Calculated properties

Task: estimate the PET-MAD-S 1.6 (machine-learned potential) result for Sb2O5 [P21/c].
Answer: mean atomic volume 11.5 Å^3/atom
In the lab, Sb2O5 (C2/c) shows a volume of 11.37 Å³/atom (diffraction).

Task: estimate the LDA result for tetragonal In2GaP3 [I-4m2, no. 119].
Answer: mean atomic volume 23.1 Å^3/atom

Q: What does r²SCAN+D3(BJ)-ATM give for LaBiAl2O6 [R32] (+2% biaxial strain in the (0001) plane)?
A: The mean atomic volume is 11.1 Å^3/atom.

Task: estimate the PBE result for triclinic Ta3NbC4 [P-1, no. 2] (C2/m order with 42% unlike pairs).
Answer: mean atomic volume 11.2 Å^3/atom

Q: What does MACE-MPA-0 (machine-learned potential) give for hexagonal CuMnP [P-62m, no. 189] (remark: doubtful: it relaxed to a cell whose proportions differ from the given one's by over 8%)?
A: The mean atomic volume is 12.6 Å^3/atom.

Q: What does PBE+D4 give for hexagonal InGaSe2 [P63mc, no. 186]?
A: The mean atomic volume is 27.0 Å^3/atom.

Q: What does CHGNet 0.3.0 (machine-learned potential) give for rhombohedral ZrSi4C3Ge2 [R3m, no. 160] (remark: doubtful: it relaxed to a cell whose proportions differ from the given one's by over 8%)?
A: The mean atomic volume is 14.2 Å^3/atom.

Q: What does PET-OMat-S (machine-learned potential) give for tetragonal W2Al [P42/mnm, no. 136]?
A: The mean atomic volume is 15.5 Å^3/atom.

Q: What does PBE+D3 give for orthorhombic Na3RbF4 [Cmmm, no. 65]?
A: The mean atomic volume is 15.3 Å^3/atom.

Task: estimate the rigid-ion Morse (force field) result for trigonal GeSi3O8 [P3, no. 143].
Answer: mean atomic volume 17.6 Å^3/atom

Task: estimate the PBE result for orthorhombic HfTaSi [Amm2, no. 38] (+1.5% uniaxial strain along [010]).
Answer: mean atomic volume 17.6 Å^3/atom

Q: What does PET-MAD-S 1.6 (machine-learned potential) give for orthorhombic Nb2Ru4CuAl3 [Amm2, no. 38] (-1.6% biaxial strain in the (010) plane)?
A: The mean atomic volume is 14.1 Å^3/atom.